DFT results

Measurements on SnS2 (4-layer polytype, P63mc) at ambient pressure find a band gap of 2.22 eV (optical absorption). 4H-SnS₂ (space group P6₃mc) (at p = 4 GPa) was studied in HSE06+D3(BJ), where its theoretical electronic band gap equals 1.76 eV.